Calculated properties

[DFT-HSE06] monoclinic SnGa4S7 (tin gallium sulfide) (Pc), P_S center (site 4 of 7), site fraction 1/14: computed widest gap near the Fermi level = 2.790 eV, computed gap between filled and empty levels = 0.000 eV; vs measured: undoped SnGa4S7 (Pc): band gap = 3.1 eV
[PBE0-1/3] tetragonal KAuSe2 (potassium gold selenide) (P4/mbm): computed widest gap near the Fermi level = 2.848 eV, computed gap between filled and empty levels = 2.848 eV
[DFT-r2SCAN] orthorhombic tantalum pentoxide (Pmmn), Ce_Ta center, 25% Ce-doped: computed widest gap near the Fermi level = 1.814 eV, computed gap between filled and empty levels = 0.000 eV; vs measured: undoped Ta2O5 (phase not stated): band gap = 4.0 eV
[HSEsol] Mg3Nb6O11 (P-3m1): computed widest gap near the Fermi level = 1.174 eV, computed gap between filled and empty levels = 1.174 eV
[HSE06+D3(BJ)] orthorhombic SiSSe (Cmmm), Te_Se center, site fraction 1/16: computed widest gap near the Fermi level = 2.946 eV, computed gap between filled and empty levels = 2.946 eV
[GW (G0W0 from r²SCAN)] monoclinic InGa2Al5As8 (indium gallium aluminum arsenide) (Cm), B_Al center (site 1 of 5), site fraction 1/10: computed widest gap near the Fermi level = 1.395 eV, computed gap between filled and empty levels = 1.395 eV
[r²SCAN+rVV10] rhombohedral Cs4AsI (R-3m), neutral V_Cs center (next to 1 As), simulation box of 24 atoms: computed widest gap near the Fermi level = 0.345 eV, computed gap between filled and empty levels = 0.000 eV
[DFT-HSE06] SiGeO4 (Cmmm): computed widest gap near the Fermi level = 4.954 eV, computed gap between filled and empty levels = 4.954 eV
[WC] triclinic InAl3B2P6 (P1), neutral V_Al center (site 2 of 3), simulation box of 24 atoms (remark: doubtful: the cell, or its vacuum, may be too small for this result): computed widest gap near the Fermi level = 0.712 eV
[DFT-HSE06] tetragonal BaCaTe4 (barium calcium telluride) (P4/nbm), Na_Ca center, site fraction 1/8: computed widest gap near the Fermi level = 0.835 eV, computed gap between filled and empty levels = 0.000 eV
[r²SCAN+D3(BJ)] LiScPtGe (F-43m), Si substituting for Ge, 1 in 8: computed widest gap near the Fermi level = 1.245 eV, computed gap between filled and empty levels = 1.245 eV
[DFT-HSE06] delafossite AgInO2 (R-3m), Sc substituting for In, 1 in 7: computed widest gap near the Fermi level = 1.942 eV, computed gap between filled and empty levels = 1.942 eV; vs measured: undoped AgInO2 (α, delafossite, R-3m): band gap = 1.92 eV
[HISS] TlAlF4 (C2/c): computed widest gap near the Fermi level = 5.750 eV, computed gap between filled and empty levels = 5.750 eV
[RS-DDH] tetragonal strontium hafnate: computed widest gap near the Fermi level = 6.267 eV, computed gap between filled and empty levels = 6.267 eV; vs measured: SrHfO3 (cubic perovskite, Pm-3m): band gap = 6.1 eV
[DFT-HSE06] orthorhombic MnAlSi (manganese aluminum silicide) (Pnma): computed widest gap near the Fermi level = 1.973 eV, computed gap between filled and empty levels = 1.973 eV
[DSH] orthorhombic sodium aurate (Cmcm): computed widest gap near the Fermi level = 4.410 eV, computed gap between filled and empty levels = 4.410 eV